compound	symmetry	system	functional	unit cell dimension a [Å]	b lattice parameter [Å]	c-axis lattice parameter [Å]	ρ_calc [g cm⁻³]	average nearest-neighbor distance [Å]	minimum first-shell coordination distance d_min of C [Å]	experiment
α-CF4	C2/c	at 4 GPa	HSE06+D3	7.953	3.931	7.643	2.787	1.322	1.322	CF4 (C2/c): a = 8.435, b = 4.32, c = 8.48 Å (diffraction, on the paper's own axes)